| compound | space group | case | theory | volume [Å³/atom] | observed |
|---|---|---|---|---|---|
| C15 Rh2Y | - | - | PET-MAD-S 1.6 (machine-learned potential) | 17.7 | volume 17.29 Å³/atom (diffraction) |
| rock-salt strontium telluride | Fm-3m | +1.6% biaxial strain parallel to (001) | WC | 36.9 | - |
| hexagonal diamond Si | P63/mmc | - | DFT-PBEsol | 20.0 | Si (Fd-3m): volume 20.02 Å³/atom (diffraction) |
| Al2GaN3 | I4/mmm | -1.5% biaxial strain parallel to (100) | DFT (r2SCAN) | 8.4 | - |
| fcc palladium | - | pressure: 15 GPa | DFT (LDA) | 13.4 | Pd (Fm-3m) at ambient pressure: volume 14.75 Å³/atom (diffraction) |
| C49 TiSi2 | Cmcm | - | DFT (LDA) | 13.6 | TiSi2 (Fddd): volume 14.14 Å³/atom (diffraction) |
| zinc-blende indium phosphide | - | +2% biaxial strain parallel to (111) | PW91 | 27.1 | unstrained InP (F-43m): volume 25.03 Å³/atom (diffraction) |
| rock-salt calcium oxide | Fm-3m | - | DFT-PBE | 14.1 | volume 13.95 Å³/atom (298 K, diffraction) |